| compound | space group | expt. | functional | remark | result |
|---|---|---|---|---|---|
| L12 FePd3 | Pm-3m | formation enthalpy -63.99 kJ/mol (high-temperature direct synthesis calorimetry) | the RPA on formation and cohesion (on r2SCAN's orbitals) | - | RPA-calculated E_form -0.25 eV/atom; E_coh (RPA) 3.98 eV/atom |
| Ga2Ti5N3 | R-3m, rhombohedral | - | the RPA on formation and cohesion (on r2SCAN's orbitals) | from hcp Ti | RPA-calculated E_form -1.33 eV/atom |